Computed values

MnNiAl (P63/mmc) by DFT (r2SCAN) => bulk modulus B 136 GPa
orthorhombic Ca2MgPd2 (Immm) by DFT (r2SCAN) => bandwidth of hyperbolic dispersion 0.00 eV, chroma in the L*a*b* color space 12, CIE L* 79, colour coordinate a* 9, yellowness (b*) 7, lowest plasma energy Ep over electric-field directions 4.57 eV
tetragonal TiGeSb (P4/nmm) by r²SCAN+rVV10 => V/N 19 Å^3/atom [measured: volume = 18.76 Å³/atom (295 K, diffraction)]
SrDy2O4 (Pnma) by PBE0, of the electrons alone, at long wavelengths => birefringence Δn 0.047, refractive index 1.925
orthorhombic Sc3Cu4Si4 (Immm), gap: HSE06, wavelength: 365, period: 100, width: 30, height: 150 by PBEsol, with independent particles => optical constant n of the film at a wavelength of 365 nm 2.61, k_film(365 nm) 2.68
AgCdSb (F-43m), (110) surface by r²SCAN+rVV10 => vacuum work function 4.6 eV
rhombohedral Hf3N (R-3c) by DFT (r2SCAN) => plasma frequency anisotropy ωp,mid/ωp,max along the principal axes 0.68, solar absorption efficiency of a flat surface 49 %, daylight transmittance at a film thickness of 10 nm 26 %, Q_LSP (−ε′/ε″) at 633 nm 0.00, reflectance (633 nm) 48 %, ΔR between polarizations at 633 nm 2 points
monoclinic Pt3Si (C2/m) by DFT (r2SCAN) => bulk modulus B 219 GPa
monoclinic PtTh3Te2 (C2/m) by r²SCAN+rVV10 => rigidity modulus 37 GPa, Young modulus 95 GPa
InCl2 (Pnna) by r²SCANh => theoretical energy band gap 3.8 eV
YScSiO5 (C2/c), (10-1) surface by DFT (r2SCAN) => surface energy γ 1.2 J m-2
orthorhombic Mn6Fe2Co (120) (Amm2) by DFT (r2SCAN) => surface energy γ 2.1 J m-2
trigonal Sc2MoO6 (P321) by PBE0 => magnetization M 0.0 μ_B/atom
tetragonal AgZn2AlO4 (I-42m) by an optimally tuned hybrid (PBE-based, with a spin-orbit correction) => min. direct gap minus Eg (optimally tuned hybrid DFT) 0.55 eV
Na2Cd2TeO6 (C2/m) by the Bethe-Salpeter equation for an X-ray absorption spectrum (on r²SCAN's bands) (remark: at one of O's 2 sites) => Bethe–Salpeter O 1s photoabsorption cross section at the lowest-energy peak 1.27 Mb
orthorhombic Nb2NiSi2 (Immm) by r²SCAN, harmonic => maximum phonon frequency (r2SCAN) 497 cm^-1, lowest r2SCAN phonon frequency at zone-boundary points q = G/2 (negative if imaginary) 128 cm^-1, upper edge divided by lower edge of the lowest-frequency gap in the r2SCAN phonon spectrum (set to 1 without a gap) 1.19, harmonic vibrational heat capacity per unit volume at 298 K calculated with r2SCAN 2.511 MJ/(m³·K)